Calculations on a freestanding sheet of MgSn5O6 in Pmm2, No. 25 (layer number N = 1) with HSE06@PBE yield a theoretical smallest direct gap of 3.697 eV. With PBEsol+D3(BJ), we obtain for the rock-salt CaTe (001) surface in Fm-3m, No. 225 (film thickness 9.4 Å) a theoretical smallest direct gap of 1.649 eV. Calculations on the Ga2Se3 (0001) surface in P6122, No. 178 (film thickness 16.0 Å) with HSE06@PBE yield a theoretical smallest direct gap of 1.881 eV. Experimentally, bulk Ga2Se3 (α, sphalerite, F-43m) has a smallest direct gap of 2.1 eV. Calculations on NaBiS2 in Fdd2 with HSE03 yield a theoretical smallest direct gap of 1.668 eV. Experiment gives NaBiS2 (alloy, Fm-3m) a band gap of 1.4 eV (nanostructure, optical absorption). Calculations on a freestanding sheet of ordered PtSe0.25S1.75 in P3m1, No. 156 (layer number N = 1) with HSE yield a theoretical smallest direct gap of 2.754 eV. With HSE, we obtain for a freestanding sheet of SbBr3 in C2/m, No. 12 (layer number N = 1) a theoretical smallest direct gap of 3.393 eV. Calculations on the Li2HCl (10-10) surface in R-3m, No. 166 (film thickness 5.8 Å) with GGA-PBEsol yield a theoretical smallest direct gap of 3.803 eV. Calculations on RbAsF6 in R-3, No. 148 with HSE03 yield a theoretical smallest direct gap of 7.040 eV. With HSE06@PBE, we obtain for a freestanding sheet of TlI in Cmcm, No. 63 (4L) a theoretical smallest direct gap of 2.692 eV. Experiment gives bulk TlI (Cmcm) a band gap of 2.87 eV (single crystal, 2 K, polarised reflectance). Calculations on GeSiO4 in Cmmm with rSCAN yield a theoretical smallest direct gap of 3.655 eV. Calculations on the TlGaAlP3 (010) surface in Imm2, No. 44 (film thickness 6.0 Å) with DFT-LDA yield a theoretical smallest direct gap of 0.786 eV. With GGA-PBEsol, we obtain for the (11-20) surface of MgScAlO4 in R3m (6.5 Å film) a theoretical smallest direct gap of 3.725 eV. Calculations on a freestanding sheet of InS in P63/mmc, No. 194 (layer number N = 1) with GGA-PBEsol yield a theoretical smallest direct gap of 1.954 eV. In the lab, bulk InS (orthorhombic, Pnnm) shows a smallest direct gap of 2.58 eV (single crystal, 10 K, optical absorption). With GGA-PBEsol, we obtain for ScTaO4 in Cmmm, No. 65 a theoretical smallest direct gap of 2.608 eV. Calculations on a freestanding sheet of Sn3S2Se4 in C2/m, No. 12 (2L) with HSE06@PBE yield a theoretical smallest direct gap of 1.745 eV. With PBE0@PBE, we obtain for LaYO3 in P3m1, No. 156 a theoretical smallest direct gap of 7.072 eV. Calculations on the CsCNS (100) surface in Pnma, No. 62 (film thickness 7.9 Å) with GGA-PBEsol yield a theoretical smallest direct gap of 4.235 eV. With PBE0@PBE, we obtain for the (0001) surface of β-Ge3N4 in P63/m (7.7 Å film) a theoretical smallest direct gap of 2.869 eV. Calculations on a freestanding sheet of Sn2PtS4Se2 in C2/m, No. 12 (2L) with PBE+D3(BJ) yield a theoretical smallest direct gap of 1.203 eV. With HSE06@PBE, we obtain for a freestanding sheet of ordered InTe0.5Se0.5 in R3m, No. 160 (2L) a theoretical smallest direct gap of 1.427 eV. With PBE0@PBE, we obtain for ordered Hf0.5Zr0.5O2 in P21/m, No. 11 a theoretical smallest direct gap of 7.042 eV. Calculations on alpha-MgH2 in P42/mnm with HSE06@PBE yield a theoretical smallest direct gap of 5.742 eV. With DFT-LDA, we obtain for a freestanding sheet of ordered GaSe0.5S0.5 in P-3m1, No. 164 (4L) a theoretical smallest direct gap of 1.516 eV. With HSE06@PBE, we obtain for a sheet of 2H-WTe2 in P63/mmc (1 layer) a theoretical smallest direct gap of 1.513 eV.